When Zn2Ge3O8 [#212] is calculated with DFT (r2SCAN), the V/N is 10.7 Å³/atom. As measured, it has a volume of 10.65 Å³/atom (diffraction). When the (010) surface of Na7Mg8CdOF23 [Pm] (another cut) is calculated with r2SCAN+rVV10, the surface energy γ is 0.86 J/m^2.